DFT-PBEsol run on VO2 (Fm-3m) (remark: without LO-TO splitting) finished: highest optical phonon frequency at Γ = 565 1/cm [measured: VO2 (low-temperature phase, P21/c): highest zone-centre phonon 710 cm⁻¹ (infrared-active, E perpendicular to a_m, infrared spectroscopy)]
GFN1-xTB (tight binding) run on SnSi3Ge4 (Pmm2) finished: softest optical mode frequency at q = 0 (negative if unstable) = 47.08 1/cm
DFT (LDA) run on ZrSn3Se8 (P-3m1) (remark: doubtful: it includes the strain energy of another functional's geometry) finished: formation energy per atom = -0.55 eV per atom
DFT-PBEsol run on HfZrO4 (R-3m) finished: calculated energy gap = 3.46 eV
DFT-PBE run on In2Mn2N3Cl3 (P-6m2) finished: a = 3.626 Å, c lattice constant = 15.00 Å, mass per unit volume = 4.743 g/cm³, nearest-neighbor distance averaged over all atoms = 2.241 Å
GFN1-xTB (tight binding) run on In3GaN4 (P-43m) finished: V/N = 16.1 A^3/atom
PBE+U run on HgCo5F12 (Cmmm) finished: maximum local spin moment = 2.810 μB
DFT-PBEsol run on LaGa2 (P6/mmm), on the lattice of LaCu2 finished: nearest-neighbor distance averaged over all atoms = 2.678 Å, average of the 3 shortest interatomic distances from the Ga site = 2.465 Å
DFT-HSE06 run on Sn2Ge2P2IBr, nanosheet, biaxially strained in plane by +0.75% (remark: doubtful) finished: VBM depth below vacuum = 5.52 eV
DFT-PBEsol run on Ca2TiMnO6 (P4/mmm) (remark: not the ground state) finished: maximum local spin moment = 2.566 μB
LAK run on Pt3GeSe4, nanosheet (remark: doubtful) finished: VBM depth below vacuum = 5.58 eV
DFT-PBE run on CuAu-I-type MnPd, strained +4.5% in shear between [100] and [001] finished: average DOS within approximately ±0.4 eV of the Fermi level = 0.464 states/eV per atom, maximum local spin moment = 3.811 μB, strain energy per atom = 8.481 meV/atom, stress in shear = 4.100 GPa [measured: unstrained MnPd (CuAuI type, P4/mmm): ordered moment 4.4 μB (for Mn, 298 K, neutron diffraction)]
DFT-r2SCAN run on Rb2Ni2Ge2O7 (P-31m) finished: maximum local spin moment = 1.700 μB
DFT-PBE run on TiVO4 (Imm2) finished: mass per unit volume = 3.950 g/cm³, nearest-neighbor distance averaged over all atoms = 1.915 Å, a = 3.703 Å, lattice parameter b = 3.835 Å, c lattice constant = 9.637 Å, shortest V–X distance (X any atom) = 1.893 Å
DFT-r2SCAN run on Pd5IrGeSi2 (Amm2) finished: average DOS within approximately ±0.2 eV of the Fermi level = 0.347 states/eV per atom
MEAM (force field) run on AlN (Fm-3m), (111)-plane biaxial strain: -1.6% (remark: without LO-TO splitting) finished: highest optical phonon frequency at Γ = 499 1/cm [measured: AlN (F-43m): highest zone-centre phonon 646 cm⁻¹ (film, infrared spectroscopic ellipsometry)]
DFT-r2SCAN run on Mn3Co3Sn2 (P4mm) (remark: not the ground state; doubtful: it includes the strain energy of another functional's geometry) finished: formation energy per atom = 0.08 eV per atom
SevenNet-l3i5+D3(BJ) (machine-learned potential) run on CdZnSe2 (R3m) finished: elastic stiffness constant C44 = 12.23 GPa, νH = 0.376, longitudinal acoustic velocity (polycrystalline average) = 3.668 km s⁻¹, polycrystalline shear wave velocity = 1.635 km s⁻¹, Debye temperature from elastic constants = 186.2 K
SCAN run on YSc3AlN5 (Cm), +1% biaxial strain in the (010) plane finished: calculated energy gap = 0.85 eV
DFT-PBEsol run on InAuCuSn (P3m1) finished: V/N = 20.0 A^3/atom
PET-OMat-S (machine-learned potential) run on TaNbCN (Pmm2), +2.4% biaxial strain in the (010) plane, other dimensions held finished: softest optical mode frequency at q = 0 (negative if unstable) = 152.8 1/cm
DFT-PBEsol run on NbSe2F (Amm2), at 4 gigapascals finished: calculated energy gap = 0.00 eV
GFN1-xTB (tight binding) run on beta-Si3N4, uniaxial ε_[1-100] = -3%, ε⊥ = 0 finished: directionally averaged hole effective mass (harmonic mean) = 1.603 m_e, strain energy per atom = 10.30 meV/atom, uniaxial stress (+ tensile, − compressive) = -9.780 GPa
DFT-PBE run on L12 Pt3Ga finished: DOS(EF) = 0.754 states/eV per atom, Fermi-surface average of vF = 3.265 10⁵ m/s
DFT-r2SCAN run on YMn2SbO6 (R3) finished: maximum local spin moment = 4.510 μB
DFT-PBEsol run on Mo2SeS3, sheet, +0.8% uniaxial strain along a shortest lattice vector finished: conduction band minimum below the vacuum level = 4.10 eV
DFT-PBE run on Mg3Y2As4 (P-43m), (001)-plane biaxial strain: +0.75% finished: softest optical mode frequency at q = 0 (negative if unstable) = 71.74 1/cm, mean electronic dielectric constant ε∞ = 8.171, isotropically averaged refractive index n(λ → ∞) = 2.858
DFT-PBE run on Ta4GeC3 (P-43m), in the unit cell of Ti4GeC3 finished: calculated energy gap = 0.00 eV
LAK run on WSnS4 (Imma), ε_[010] = +1%, uniaxial finished: average DOS within approximately ±0.4 eV of the Fermi level = 0.345 states/eV per atom
DFT-PBEsol run on orthorhombic MgGeN2, (001)-plane biaxial strain: +3% finished: a = 5.664 Å, lattice parameter b = 6.819 Å, c lattice constant = 5.069 Å, mass per unit volume = 4.239 g/cm³, nearest-neighbor distance averaged over all atoms = 1.938 Å, shortest center-to-vertex distance in the N coordination polyhedron = 1.868 Å [measured: MgGeN2 (wurtzite-derived orthorhombic, Pna21): a = 5.494, b = 6.611, c = 5.166 Å (powder, on the paper's own axes); unstrained MgGeN2 (Pna21): density 4.41 g/cm³ (X-ray density, X-ray powder diffraction)]
EAM (force field) run on AuCuAl4 (Cccm), uniaxial ε_[100] = +2.4%, ε⊥ = 0 finished: strain energy per atom = 3.048 meV/atom, uniaxial stress (+ tensile, − compressive) = 2.343 GPa
rev-vdW-DF2 run on GaN (P-6m2) finished: Voigt–Reuss–Hill shear modulus = 43.59 GPa, E_VRH = 112.2 GPa, elastic stiffness constant C11 = 397.8 GPa, elastic stiffness constant C12 = 210.5 GPa, elastic stiffness constant C13 = 19.20 GPa [measured: GaN (P63mc): shear modulus 123 GPa (isotropic average of measured elastic constants), Young's modulus 294 GPa]